Calculated properties

NdPd3Si2 (C2/m) by r2SCAN → cell volume per atom 17 A^3/atom
MgCd3Te4 (P-43m) by HSEsol → cell volume per atom 34 A^3/atom
Ge2Rh2Y(1 0 3) (I4/mmm) by PBEsol → surface energy per unit area 1.4 J m-2
Sc48C24N (P-31m), no spin by r2SCAN → crystal density 3.17 g/cm^3, cohesive energy of the solid 5.78 eV atom⁻¹, density of states at the Fermi level 0.787 per eV per atom
Rh5Ru (Cmmm) by r2SCAN → modulus of rigidity (G) 175 GPa, modulus of elasticity 437 GPa
Pt7Sc3Si4(1 1 2) (C2/m) by r2SCAN → surface energy per unit area 1.4 J m-2
copper barium tin selenide (BaCu2SnSe4) (Ama2), neutral V_Se defect by r2SCAN → ΔM_tot per vacancy 0.00 μB
Sr15Cu8InIr8O48 (P1) by r²SCAN+U → crystal density 7.17 g/cm^3, energy above the lowest-energy combination of other phases 22 meV atom⁻¹, density of states at the Fermi level 0.04 per eV per atom
SrZnZr7O16 (P1) by r²SCAN0 → calculated minimum direct band gap 6.05 eV, crystal density 5.57 g/cm^3, energy above the lowest-energy combination of other phases 72 meV atom⁻¹
BaO5Y2Zn (Pnma) by r2SCAN → modulus of rigidity (G) 68 GPa, modulus of elasticity 175 GPa
Ag2CuPTe4 (I-4), Na_i defect by the study of a defect (r²SCAN+rVV10, against HSE06's band edges) → mid-gap defect formation energy in the most favourable chemical-potential limit 1.04 eV, formation energy of the interstitial with the Fermi level at midgap, referenced to the pure element -0.84 eV
portlandite slaked lime by r²SCAN+rVV10 → cell volume per atom 10 A^3/atom; vs experiment: volume = 10.96 Å³/atom (diffraction)
HgO2Pb(0001) (R-3m), against: Si by band alignment (HSE06, as a correction to r²SCAN+rVV10) (remark: a learned potential puts a cut that couldn't be used 0.32 J/m² lower; the crystal distorts in a learned potential) → CBO with respect to Si (HSE06) 1.81 eV, hole barrier height from Si (HSE06) -0.92 eV, lower of the electron and hole barrier heights from silicon calculated with HSE06 -0.92 eV
BiSb7Te12 (C2/m), Zn on Bi's site by a hydrogen-like model (on r²SCAN+rVV10's band mass) (remark: a hydrogen-like estimate) → acceptor CTL w.r.t. VBM 0.00 eV, deepest defect level measured from the nearest band edge 0.00 eV
FeLaO6Te(10-12) (P-31c) by r²SCAN+U → surface energy per unit area 1.0 J m-2
Au3BaBi3(10-10) (P6_3/m) by r2SCAN → work function 4.2 eV
CsScSe2 (R-3m) by HSE06 → calculated minimum direct band gap 2.93 eV, calculated SOC-corrected band gap 2.01 eV
Cu8In7RhS8Se8 (C2) by r²SCANh → maximum on-site magnetic moment 0.62 μB, spontaneous magnetization 0.02 T
Pb2V3O9 (Cc) by r²SCAN+U → magnetization M 0.0 μB per atom
Se4Sn3Sr(0 0 1) (Pm) by r²SCAN+rVV10 → surface energy per unit area 0.5 J m-2
As3Sr2Zn2 (C2/m) by r²SCAN+rVV10 → formation energy -1.0 eV atom⁻¹
Ca3Pt4Y (I4/mmm) by r2SCAN → modulus of rigidity (G) 35 GPa, modulus of elasticity 93 GPa
AlFeMg2O24P6Ti2 (R3) by r²SCAN+U → cell volume per atom 12 A^3/atom
A15 AuNb3(2 1 0) by r²SCAN+rVV10 → work function 4.3 eV
HfTeSe4 (P2/m) by vdW-DF-cx → formation energy -0.7 eV atom⁻¹
Mn2O8Ti3 (C2/m) by HSE06 → magnetization M 0.0 μB per atom
CdIn4Sb4Se (R3m) by HSE06 (remark: without spin-orbit coupling) → calculated energy gap 0.3 eV
C2TaTi (P4/mmm) by r2SCAN → formation energy -0.9 eV atom⁻¹
Ni5Pt7 (C2/m), interstitial O by r2SCAN → binding energy of a single interstitial O atom 0.33 eV, relaxation volume of one O interstitial 11.4 Å^3, change in total cell magnetisation on addition of one oxygen atom 0.75 μB
L12 NbRu3(1 1 1) by r2SCAN → r²SCAN adsorption energy of F -1.162 eV
stannite-type CuGaS4Zn2 by DD-r²SCANH with spin-orbit coupling → calculated energy gap 2.9 eV
CoSnY (Pnma), neutral V_Y defect, under yttrium-rich conditions by r2SCAN → E_f 3.4 eV